With DFT (r2SCAN), we obtain for CsCl-type RhIn in Pm-3m (+1.6% biaxial strain in the (110) plane) a computed band gap of 0.00 eV.

With DD-r2SCANH, we obtain for monoclinic Ag3ScY2O6 in C2/m a computed band gap of 4.37 eV.

With DFT (r2SCAN), we obtain for tetragonal InHfS in P4/nmm an energy of formation of -0.84 eV per atom.

With hybrid DFT (HSE06), we obtain for tetragonal PdRh2Si2 in P4/mbm (remark: without LO-TO splitting) a top optical phonon of 459 cm⁻¹.

With DFT (r2SCAN), we obtain for orthorhombic TiRu2HfO8 in Cmmm an energy of formation of -2.30 eV per atom.

Calculations on tetragonal CuAuAgSbSe4 in I-4 with r2SCAN+D4 yield a volume of 25.3 Å³ per atom.

Calculations on tetragonal RuNbSi in P4/nmm with DFT (LDA) yield a volume of 14.7 Å³ per atom.

With LAK, we obtain for BaCu2Al in R-3m a volume of 23.9 Å³ per atom.

Calculations on KNaGa2Si2 in P4mm with DFT (PBEsol) (remark: doubtful) yield a density of states within about 0.2 eV of the Fermi level of 0.140 states/eV per atom.

With revTPSS, we obtain for Hf4ZnGa in I422 a volume of 18.8 Å³ per atom.

With r2SCANh, we obtain for triclinic FeZnP2O7 in P1 a largest spin moment on one atom of 3.696 μB.

Calculations on rhombohedral BaB2GeO6 in R-3 (+0.75% uniaxial strain along [0001]) with DFT (r2SCAN) yield a lattice constant a of 4.843 Å, a lattice constant c of 17.40 Å, a density of 4.617 g/cm³, a mean distance to the nearest neighbour of 1.561 Å, a shortest distance from B to its first shell of neighbours of 1.376 Å and a longest distance from B to its first shell of neighbours of 1.376 Å.

Calculations on tetragonal Al3Pt2Ru in P4/mmm with DFT (r2SCAN) yield a computed band gap of 0.00 eV.

With SevenNet-l3i5 (machine-learned potential), we obtain for hexagonal Ru3CaB2 in P6/mmm (remark: without LO-TO splitting) a top optical phonon of 670 cm⁻¹.

With hybrid DFT (HSE06), we obtain for chalcopyrite GaAgS2 (+1.5% uniaxial strain along [001]) a computed smallest direct gap of 2.209 eV, an energy relative to the unstrained cell of 0.557 meV/atom and a uniaxial stress, positive in tension of 0.553 GPa. In experiments on unstrained GaAgS2 (I-42d), the band gap is 2.58 eV.

With PET-OMat-S (machine-learned potential), we obtain for monoclinic Al2CuPtAg2 in C2 a shear modulus (Hill average) of 47.74 GPa, a Young's modulus (Hill average) of 126.2 GPa, a Poisson's ratio (Hill average) of 0.322, a longitudinal speed of sound in a polycrystal of 4.419 km/s, a transverse speed of sound in a polycrystal of 2.266 km/s and an elastic Debye temperature of 301.6 K.

With PET-OMat-S (machine-learned potential), we obtain for LaIr3Pt2 in P6/mmm an elastic constant C44 of 89.21 GPa, a Poisson's ratio (Hill average) of 0.317, a longitudinal speed of sound in a polycrystal of 4.316 km/s, a transverse speed of sound in a polycrystal of 2.233 km/s and an elastic Debye temperature of 282.0 K.

With DD-PBE0, we obtain for orthorhombic Hf4N4AtBr3 in Fmm2 a computed band gap of 3.38 eV.

With PET-OMat-S (machine-learned potential), we obtain for hexagonal Li6AsSb in P-6m2 a shear modulus (Hill average) of 26.20 GPa, a Young's modulus (Hill average) of 61.23 GPa, an elastic constant C11 of 76.42 GPa, an elastic constant C12 of 18.20 GPa, an elastic constant C13 of 0.51 GPa and an elastic constant C33 of 86.02 GPa.

Calculations on Zn3MoN4 in Pmn21 (-3% biaxial strain in the (001) plane) with vdW-DF-cx yield a computed band gap of 2.02 eV.

With DFT (r2SCAN), we obtain for MgZr4Cu in P4/mmm a volume of 21.3 Å³ per atom.

Calculations on RbCdGaBr6 in P312 with DFT (LDA) (remark: doubtful) yield a hole mass (harmonic mean over directions) of 1.818 m_e.

With r2SCAN+D3(BJ), we obtain for monoclinic Nb2S5 in C2/c a mean electron mass of 0.23 electron masses.

With hybrid DFT (HSE06), we obtain for D03 AlCu3 (-1% uniaxial strain along [001]) (remark: without LO-TO splitting) a top optical phonon of 281 cm⁻¹.

Calculations on tetragonal Rb2TeO2F4 in I4/m (-2.4% uniaxial strain along [001], other dimensions held) with DFT (r2SCAN) yield a lowest optical phonon at the zone centre (negative if imaginary) of 47.10 cm⁻¹, a mean electronic relative permittivity of 2.143, a long-wavelength refractive index (mean over directions) of 1.464 and a birefringence (extraordinary less ordinary index) of 0.043.

With DFT (r2SCAN), we obtain for Cs2SnCl2I2 in I4/mmm (+1.6% biaxial strain in the (100) plane, other dimensions held) an energy relative to the unstrained cell of 2.322 meV/atom and a mean in-plane stress, positive in tension of 0.514 GPa.

With DFT (r2SCAN), we obtain for orthorhombic ZnMg3KPAs2 in Pmm2 an energy of formation of -0.70 eV per atom.

With PET-OMat-S (machine-learned potential), we obtain for orthorhombic W3Mo in Immm (-1% biaxial strain in the (010) plane) a lowest optical phonon at the zone centre (negative if imaginary) of 132.0 cm⁻¹.

Calculations on cubic CuPdMgSi in F-43m with MACE-MPA-0 (machine-learned potential) yield a longitudinal speed of sound in a polycrystal of 4.350 km/s, a transverse speed of sound in a polycrystal of 1.101 km/s and an elastic Debye temperature of 154.1 K.

Calculations on monoclinic Bi3Al3Cd2ZnS3 in Cm with SevenNet-0 (machine-learned potential) yield a shear modulus (Hill average) of 11.34 GPa, a Young's modulus (Hill average) of 30.91 GPa, a Poisson's ratio (Hill average) of 0.362, a longitudinal speed of sound in a polycrystal of 3.157 km/s, a transverse speed of sound in a polycrystal of 1.466 km/s and an elastic Debye temperature of 160.6 K.

With r2SCAN+SOC, we obtain for ZrV4W in F-43m (on the lattice of TiV4W) a density of states within about 0.2 eV of the Fermi level of 1.246 states/eV per atom.

Calculations on orthorhombic ZnNiCa in Imma with r2SCAN+rVV10 (remark: doubtful: it includes the strain energy of another functional's geometry) yield an energy of formation of -0.19 eV per atom.